DFT results

Q: What does LDA give for Y3AlSc2N6 [P2/m]?
A: The formation energy from the elements is -2.0 eV per atom.

Task: estimate the r2SCAN result for ScYO3 [R-3c].
Answer: mean atomic volume 13 Å3/atom

Experiment gives WS2 (P63/mmc) a smallest direct gap of 1.97 eV (spectroscopic ellipsometry).
Q: What does HSE06@PBE give for 2H-WS2 [P63/mmc]?
A: The calculated lowest direct band-gap energy E_dir is 2.326 eV.

Task: estimate the r2SCAN+rVV10 result for ordered WS0.5Se1.5 [P21/m].
Answer: relative energy E_rel (reference: Pmn21 ordering) -0.177 meV/atom

Task: estimate the PET-MAD-S 1.6 (machine-learned potential) result for alpha-MoSi2 [I4/mmm] (-1.2% uniaxial strain along [001]).
Answer: energy relative to the unstrained structure 3.144 meV/atom and tension-positive uniaxial stress -6.473 GPa

Task: estimate the PBE+D3(BJ) result for ordered K0.5Li0.5Te0.25Se0.75 [P3m1] (at p = 0.5 GPa).
Answer: calculated lowest direct band-gap energy E_dir 0.424 eV

Task: estimate the r2SCAN+D3(BJ)-ATM result for VTaSe5 [Pm].
Answer: DOS within ~0.2 eV of E_F 0.539 states/eV per atom, spin polarisation near the Fermi level 41.72 % and largest atomic spin magnetic moment 1.324 Bohr magnetons

Task: estimate the PBEsol result for W7Nb [P-4m2] (-0.8% uniaxial strain along [100]).
Answer: unit-cell parameter c 5.047 angstrom, crystallographic density D_x 17.86 g/cm^3, average nearest-neighbor distance 2.590 angstrom, smallest first-neighbour distance of tungsten 2.506 angstrom, maximum distance from W to its first-shell neighbors 3.107 angstrom and mean strain normal to the load axis 0.173 %

Task: estimate the HSE06@PBE result for Rb2S3 [Cmc21] (ε_biax = -1% in the (100) plane).
Answer: calculated electronic band gap 2.3 eV

Task: estimate the PET-MAD-S 1.6 (machine-learned potential) result for PbSc3C [Pm-3m] (ε_biax = +0.75% in the (001) plane).
Answer: energy relative to the unstrained structure 1.483 meV/atom and direction-averaged in-plane stress σ_ip (positive for tension) 1.615 GPa

Task: estimate the PET-OMat-S (machine-learned potential) result for SnSi6Ge7 [R3].
Answer: mean atomic volume 23 Å3/atom

Q: What does LDA give for Sc2SrB2O7 [R32]?
A: The mean atomic volume is 16 Å3/atom.

Measurements on BaO (Fm-3m) find a shear modulus of 36 GPa (cubic, single crystal, 298 K, Hill average from single-crystal moduli), a C11 of 121 GPa (rocksalt), a C12 of 50 GPa and a C44 of 34 GPa (single crystal, single-crystal ultrasonics).
Q: What does PBE give for rock-salt BaO [Fm-3m]?
A: The Hill-averaged shear modulus G_H is 35.38 GPa, the Hill-averaged Young's modulus is 90.74 GPa, the C11 is 116.4 GPa, the C12 is 46.09 GPa and the C44 is 35.52 GPa.

Task: estimate the r2SCAN result for PdNi3GeSi3 [Pm] (remark: doubtful: it includes the strain energy of another functional's geometry).
Answer: formation energy from the elements -0.4 eV per atom

Task: estimate the PBEsol result for HfMo2CN2 [P3m1].
Answer: mean atomic volume 11 Å3/atom

Task: estimate the PBE result for Sn6SiO8 [P63mc].
Answer: calculated electronic band gap 1.7 eV